First-principles data

Task: estimate the PET-MAD-S 1.6+D3(BJ) (machine-learned potential) result for Cs2Ag2ZrSe4 (C2).
Answer: transverse speed of sound in a polycrystal 1.473 km/s and elastic Debye temperature 155.5 K

Q: What does DFT-PBEsol give for Cr3FeCo4 (I4/mmm) (remark: doubtful)?
A: The transverse speed of sound in a polycrystal is 4.111 km/s, the elastic Debye temperature is 622.7 K and the spin polarisation near the Fermi level is -0.32 %.

Q: What does PET-OMat-S (machine-learned potential) give for TaNb (Pmm2)?
A: The transverse speed of sound in a polycrystal is 1.243 km/s and the elastic Debye temperature is 160.0 K.
In the lab, TaNb (alloy, Im-3m) shows a Debye temperature of 239 K (calorimetric, T³ term of normal-state heat capacity).

Task: estimate the DFT-r2SCAN result for Ta3Au (Cmmm) (under 8 GPa).
Answer: transverse speed of sound in a polycrystal 1.942 km/s and elastic Debye temperature 253.2 K

Task: estimate the HSE12s result for Ta3Ag (Cmmm) (under 8 GPa).
Answer: transverse speed of sound in a polycrystal 1.960 km/s and elastic Debye temperature 255.0 K

Q: What does MACE-MPA-0 (machine-learned potential) give for WTeO6 (P3)?
A: The transverse speed of sound in a polycrystal is 3.675 km/s and the elastic Debye temperature is 511.0 K.

Task: estimate the DFT-r2SCAN result for TiMnIrCu (P42/mmc) (remark: doubtful).
Answer: transverse speed of sound in a polycrystal 2.678 km/s and elastic Debye temperature 372.1 K

Q: What does MACE-MPA-0 (machine-learned potential) give for MgSn2Se3 (C2/c)?
A: The transverse speed of sound in a polycrystal is 1.943 km/s and the elastic Debye temperature is 219.0 K.

Q: What does MACE-MPA-0 (machine-learned potential) give for Y2SbTe (Fd-3m)?
A: The transverse speed of sound in a polycrystal is 2.262 km/s and the elastic Debye temperature is 241.8 K.

Task: estimate the DFT-PBEsol result for Cr3GaC2 (P63/mmc).
Answer: transverse speed of sound in a polycrystal 4.048 km/s and elastic Debye temperature 621.5 K

Task: estimate the DFT-PBEsol result for Cs2PbHfSe4 (P2/m).
Answer: transverse speed of sound in a polycrystal 1.837 km/s and elastic Debye temperature 193.2 K

Q: What does HSE12s give for Li3In (I4/mmm)?
A: The transverse speed of sound in a polycrystal is 2.193 km/s and the elastic Debye temperature is 274.2 K.

Task: estimate the DFT-r2SCAN result for In2Al4As5P (P3m1).
Answer: transverse speed of sound in a polycrystal 3.010 km/s and elastic Debye temperature 344.8 K

Task: estimate the DFT-PBEsol result for Cu2Al (Immm).
Answer: transverse speed of sound in a polycrystal 2.531 km/s and elastic Debye temperature 367.9 K

Q: What does PET-OMat-S (machine-learned potential) give for PbMgSe2 (P4/mmm) (P-1 order with 67% unlike pairs)?
A: The transverse speed of sound in a polycrystal is 2.190 km/s and the elastic Debye temperature is 244.4 K.

Task: estimate the DFT-PBEsol result for NbIr3Ga2 (P4/mmm) (at 5 GPa) (remark: doubtful).
Answer: transverse speed of sound in a polycrystal 2.783 km/s and elastic Debye temperature 384.0 K

Task: estimate the DFT-HSE06 result for MnFePd2 (I4/mmm) (using the TiFePd2 cell parameters).
Answer: transverse speed of sound in a polycrystal 2.313 km/s and elastic Debye temperature 316.9 K

Q: What does HSE12s give for ScCuAlSn (Pmmm)?
A: The transverse speed of sound in a polycrystal is 3.109 km/s and the elastic Debye temperature is 390.4 K.

Q: What does DFT-r2SCAN give for Sr3PbH2 (Cmcm)?
A: The transverse speed of sound in a polycrystal is 2.025 km/s and the elastic Debye temperature is 221.1 K.

Task: estimate the DFT-r2SCAN result for Gd2Zn2In (P4/mbm).
Answer: transverse speed of sound in a polycrystal 2.151 km/s and elastic Debye temperature 250.2 K

Task: estimate the MACE-MPA-0 (machine-learned potential) result for Mg2Y2Rh4SnSi3 (P-1) (P-1 order with 42% unlike pairs).
Answer: transverse speed of sound in a polycrystal 2.887 km/s and elastic Debye temperature 366.7 K

Q: What does PET-OMAD-S (machine-learned potential) give for W2IrRh3Al2 (Cmcm)?
A: The transverse speed of sound in a polycrystal is 3.129 km/s and the elastic Debye temperature is 431.6 K.

Task: estimate the DFT-HSE06 result for ScLaSe3 (P21/m).
Answer: transverse speed of sound in a polycrystal 2.087 km/s and elastic Debye temperature 230.4 K

Q: What does DFT-PBEsol give for InAu3O6 (P-1) (remark: doubtful: it relaxed to a cell whose proportions differ from the given one's by over 8%)?
A: The transverse speed of sound in a polycrystal is 1.758 km/s and the elastic Debye temperature is 247.8 K.

Q: What does DFT-r2SCAN give for CsMg3CdBi3 (Pmm2)?
A: The transverse speed of sound in a polycrystal is 1.541 km/s and the elastic Debye temperature is 157.2 K.

Q: What does DFT-PBEsol give for Ba3CaTi4O10 (I4/mmm)?
A: The transverse speed of sound in a polycrystal is 3.498 km/s and the elastic Debye temperature is 485.7 K.

Task: estimate the DFT-r2SCAN result for TaIr3 (R-3m).
Answer: transverse speed of sound in a polycrystal 3.150 km/s and elastic Debye temperature 423.9 K

Q: What does DFT-PBEsol give for GaBN2 (P3m1)?
A: The transverse speed of sound in a polycrystal is 5.120 km/s and the elastic Debye temperature is 828.8 K.

Task: estimate the PET-OMat-S (machine-learned potential) result for Ni9AlSn2 (I4/mmm) (I4/mmm order with 67% unlike pairs).
Answer: transverse speed of sound in a polycrystal 2.958 km/s and elastic Debye temperature 425.3 K

Q: What does PET-OMat-S (machine-learned potential) give for HfZrSbAs (P3m1)?
A: The transverse speed of sound in a polycrystal is 2.562 km/s and the elastic Debye temperature is 301.9 K.

Q: What does SevenNet-l3i5 (machine-learned potential) give for Mg6SiGe3 (Cm)?
A: The transverse speed of sound in a polycrystal is 1.997 km/s and the elastic Debye temperature is 247.7 K.

Task: estimate the DFT-PBEsol result for ZnIrF6 (P-31c).
Answer: transverse speed of sound in a polycrystal 1.958 km/s and elastic Debye temperature 280.7 K